Simulation summary

* tetragonal PbLiN (P4_2/mmc, No. 131): DFT-PBE (remark: doubtful) lowest zone-center optical phonon frequency (negative if imaginary) -83.94 cm-1
* Ga2NP (Pm), -2% biaxial strain in the (100) plane: DFT-PBEsol elastic strain energy 8.987 meV atom⁻¹, average in-plane stress (σxx + σyy)/2 (tensile > 0) -4.758 GPa
* AlGa3Bi4 (P-43m): PET-OMAD-S (machine-learned potential) lowest zone-center optical phonon frequency (negative if imaginary) 26.01 cm-1
* rhombohedral AlRu2BiO6 (R3, No. 146): AM05 electronic DOS in a window of about ±0.2 eV centered on the Fermi energy 0.865 states/eV per atom
* tetragonal GeY2S4 (I-4m2, No. 119), uniaxial strain ε = +1.5% along [001]: HSE06@PBE calculated lowest direct band-gap energy E_dir 1.996 eV
* tetragonal EuBaGe4P4 (P4_2mc, No. 105): PBE+U enthalpy of formation -0.51 eV/atom
* rhombohedral AuPAsBr (R3m, No. 160): PET-OMAD-S+D3(BJ) (machine-learned potential) enthalpy of formation 0.10 eV/atom
* L12 ScPt3 (Pm-3m): PW91 electronic DOS in a window of about ±0.2 eV centered on the Fermi energy 0.672 states/eV per atom, average Fermi velocity 3.947 10⁵ m/s
* rock-salt CaSe (Fm-3m): SCAN harmonic mean of the directional hole effective masses 0.427 m_0
* face-centered cubic nickel: DFT (r2SCAN) elastic stiffness constant C12 175.7 GPa, elastic stiffness constant C44 148.2 GPa, maximum local spin moment 0.822 μB, Poisson's ratio (Hill) 0.288, polycrystalline longitudinal sound velocity 6.319 km/s, polycrystalline transverse sound velocity 3.447 km/s [experiment: C12 = 153 GPa (fcc), C44 = 118 GPa (fcc, single crystal), ordered moment = 0.62 μB (for Ni, neutron scattering), Poisson's ratio = 0.31 (fcc, 298 K), longitudinal speed of sound = 6040 m/s (298 K), transverse speed of sound = 3 km/s (isotropic)]
* hexagonal lanthanum chloride, -1.6% (0001) biaxial strain: CHGNet 0.3.0 (machine-learned potential) mean atomic volume 27.1 A^3/atom
* tetragonal Al4PbBaTe8 (P422, No. 89), +3% (001) biaxial strain: DFT-PBE strain perpendicular to the (001) plane -1.282 %
* hexagonal B2NP (P-6m2, No. 187), at a pressure of 1 GPa: PBE+D3(BJ) electron effective mass m* 0.10 m_0
* hexagonal Ti5Zr (P-6m2, No. 187), uniaxial strain ε = +1% along [11-20]: DFT-PBEsol c-axis lattice parameter 14.09 Å, crystallographic density Dx 5.161 g/cm^3, average distance from each atom to its closest neighbor 2.832 Å, minimum distance from Ti to its nearest neighbors 2.803 Å, longest Ti bond length in the first coordination shell 3.075 Å, average transverse strain -0.320 %
* orthorhombic AlRe2B2 (Cmmm, No. 65): PET-OMat-S (machine-learned potential) mean atomic volume 10.8 A^3/atom
* cuprite copper(I) oxide, uniaxial strain ε = +3% along [111]: GW (G₀W₀@PBE) calculated Eg 1.20 eV [experiment: unstrained Cu2O (Pn-3m): band gap = 2.2 eV (direct)]
* orthorhombic GaIn2S3 (Immm, No. 71): PET-MAD-S 1.6 (machine-learned potential) enthalpy of formation -0.53 eV/atom
* orthorhombic Mo2WNbTa2 (Cmm2, No. 35), -0.5% (100) biaxial strain: DFT-PBEsol electronic DOS in a window of about ±0.2 eV centered on the Fermi energy 0.656 states/eV per atom, elastic strain energy 1.076 meV atom⁻¹, average in-plane stress (σxx + σyy)/2 (tensile > 0) -2.083 GPa
* monoclinic NiTi3Si4 (Pm, No. 6), (001) in-plane biaxial strain of +2.25%, no out-of-plane cell relaxation: DFT-PBEsol electronic DOS in a window of about ±0.2 eV centered on the Fermi energy 0.509 states/eV per atom, elastic strain energy 14.88 meV atom⁻¹, average in-plane stress (σxx + σyy)/2 (tensile > 0) 7.205 GPa
* LaF3 (Pnma), +1% uniaxial strain along [100], other dimensions held: DFT-PBE (remark: doubtful: the result may have an error that comes from the set-up or the analysis) harmonic mean of the directional hole effective masses 7.777 m_0
* tetragonal ZnSn5O6 (P4mm, No. 99): r2SCAN+D3(BJ) electron effective mass m* 0.38 m_0
* Co2Ni2Mn (R-3m): PET-OMat-S (machine-learned potential) mean atomic volume 10.8 A^3/atom
* orthorhombic V2Ti2Si3Ge (Pmmm, No. 47): r2SCAN+rVV10 calculated Eg 0.00 eV
* cubic BiLiPd2 (Fm-3m, No. 225): DFT-PBEsol mean atomic volume 16.7 A^3/atom
* rock-salt GaP (Fm-3m): DFT-PBE mean atomic volume 17.2 A^3/atom [experiment: GaP (F-43m): volume = 20.24 Å³/atom (diffraction)]
* trigonal ZnMg2O3 (P-3m1, No. 164): DFT-PBE direction-averaged optical dielectric constant 3.726, static refractive index n(0) averaged over directions 1.930, birefringence (ne − no) -0.018
* Pt3NiGeSi3 (Pm), at 8 GPa: DFT-PBEsol calculated Eg 0.00 eV
* trigonal MgHgS2 (P3m1, No. 156): DFT-PBEsol harmonic mean of the directional hole effective masses 0.295 m_0
* Mg3CdO4 (Pm-3m), at 3 GPa: DFT-PBEsol (remark: without LO-TO splitting) highest optical phonon frequency at Γ 585 cm-1
* rhombohedral FeNi (R-3m, No. 166), uniaxial strain ε = +2% along [11-20]: DFT (r2SCAN) electronic DOS in a window of about ±0.2 eV centered on the Fermi energy 0.865 states/eV per atom, average Fermi velocity 3.767 10⁵ m/s, spin polarization P close to the Fermi level -69.09 %, maximum local spin moment 2.789 μB [experiment: unstrained Fe0.5Ni0.5 (alloy, Fm-3m): ordered moment = 2.54 μB (single crystal, for Fe, 300 K, disordered, neutron scattering)]
* Li2Sr (Fd-3m): PET-OMat-S (machine-learned potential) isotropic shear modulus μ (Hill approximation) 2.30 GPa, Young's modulus E in the Hill approximation 6.52 GPa, elastic stiffness constant C11 13.64 GPa, elastic stiffness constant C12 12.08 GPa, elastic stiffness constant C44 4.57 GPa, Poisson's ratio (Hill) 0.414
* kesterite Cu2ZnSnSe4 (I-4), -1.5% biaxial strain in the (001) plane: DFT (r2SCAN) mean atomic volume 22.8 A^3/atom [experiment: unstrained Cu2ZnSnSe4 (I-42m): volume = 22.93 Å³/atom (diffraction)]